Calculated properties

When Au₃LiTe₂ [R-3m] is calculated with r2SCAN+rVV10, the magnetic moment is 0.00 μ_B/atom. We ran HSE06 on SrLiP [P6₃/mmc] and found that its calculated electronic band gap is 2.05 eV. We ran r2SCAN+rVV10 on Al₂TcReTh₂ [C2/m] and found that its enthalpy of formation is -0.33 eV per atom. We ran r2SCAN on zinc-blende GaAs [F-43m] and found that its G is 48 GPa and its Young modulus is 117 GPa. Experiment gives GaAs (F-43m) a shear modulus of 46.6 GPa and a Young's modulus of 123 GPa. When LiAl2Se3Br [Cm] is calculated with PBEsol, for one domain at 0 K, the absolute c-axis piezoelectric strain coefficient d33 is 1.4 pC/N. When Al₂Bi₂SrO₇ [I4/mmm] is calculated with HSE06, the calculated electronic band gap is 3.60 eV. When V3GaC2 [P63/mmc] is calculated with r2SCAN, the cell volume per atom is 10.8 Å3/atom. When FeSc₃C₄ [Immm] is calculated with a learned potential, harmonic, on a structure that the potential relaxed and DFT didn't, the wavenumber of the lowest-lying q = 0 optical phonon computed with an ML potential (negative for an unstable mode) is 224 cm⁻¹, the MLIP highest zone-center phonon frequency without the non-analytical correction is 1061 cm⁻¹, the lowest vibrational wavenumber among modes that double the unit cell (machine-learned force field, negative when imaginary) is 97 cm⁻¹, the frequency of the most unstable phonon mode with a machine-learned interatomic potential (negative, or 0 if all modes are stable) is 0 cm⁻¹, the maximum phonon frequency (machine-learning potential) is 1061 cm⁻¹ and the average phonon frequency from a machine-learning interatomic potential is 428 cm⁻¹. We ran r2SCAN, from the optical spectrum on Sn₂AuCs₂ [Cmcm] and found that its free-carrier plasma energy is 2.72 eV. When GaAuMg [P-62m] is calculated with r2SCAN, the flat-surface solar absorptance is 28 %, the localized surface plasmon resonance quality factor −ε1/ε2 at 300 nm is 1.09, the optical reflectivity at a wavelength of 300 nm is 64 %, the light transmittance τv of a layer of thickness 10 nm under daylight illumination is 23 %, the reflectance contrast between polarisations at 300 nm is 6 points and the principal plasma energy ratio ħω_p,mid/ħω_p,max is 0.87. We ran r2SCAN on Rh₆YGe₄ [P-6m2] and found that its volume-normalized absorption cross-section of a small spherical particle in water, averaged over λ = 700–1350 nm is 4.5 μm² per μm³ and its volume-normalized absorption cross-section of a small spherical particle in water, averaged over λ = 400–700 nm is 14.1 μm² per μm³. When PtBaSb [P-6m2] is calculated with r2SCAN+rVV10, the energy width ΔE of the transparent range above the lowest plasmon resonance is 0.00 eV, the hyperbolic bandwidth is 0.32 eV, the CIE 1976 a,b chroma is 15, the L* is 76, the a* (redness/greenness) is -3 and the color coordinate b* is 15. When TlCsTe₃ [Imm2] is calculated with r2SCAN+rVV10, the formation energy ΔEcp relative to the most competing phases is 46 meV per atom. When InBiSe₃ [R3m] is calculated with r2SCAN, the enthalpy of formation is -0.55 eV per atom. When HgNiBr4 [R-3m] is calculated with r2SCAN+rVV10, the enthalpy of formation is -0.57 eV per atom. When YMnH8 [I-4m2] is calculated with r2SCAN, the calculated minimum direct band gap is 2.35 eV. When Ni2Cu7Zn7Al3 [R3m] is calculated with r2SCAN, the magnetic moment is 0.00 μ_B/atom. When Ba2BiSbO6 [C2/m] is calculated with DD-r2SCANH with spin-orbit coupling, the calculated electronic band gap is 3.22 eV. We ran PBEsol on Pt₃Ti₄ [P4/mmm] (wavelength: 633, thickness: 10) and found that its smallest eigenvalue of the plasma frequency tensor is 2.87 eV, its optical reflectivity at a wavelength of 633 nm is 61 %, its localized surface plasmon resonance quality factor −ε1/ε2 at 633 nm is 0.43, its L* is 78, its a* (redness/greenness) is 5 and its color coordinate b* is 4. When Pt4Be3 [I41/amd] is calculated with r2SCAN, the magnetic moment is 0.00 μ_B/atom. We ran HSE06 on MgBaTe₂ [R-3m] and found that its calculated minimum direct band gap is 2.57 eV. We ran Boltzmann equation in PET-MAD, on a structure that the potential relaxed and DFT didn't on Cs2Zn10P3Cl13 [Cm] (temperature: 300) and found that its mean relative phonon linewidth at 300 K (BTE, machine-learning potential) is 10.4 %. We ran r2SCAN+D4 on BiLu₂SbS₆ [R3] and found that its cell volume per atom is 25.1 Å3/atom. When PdK₆Te₂ [Immm] is calculated with derived from perturbation theory for the dielectric response (r2SCAN), the largest principal refractive index is 2.03 and the mean Born effective charge Z* of palladium is -1.40 e.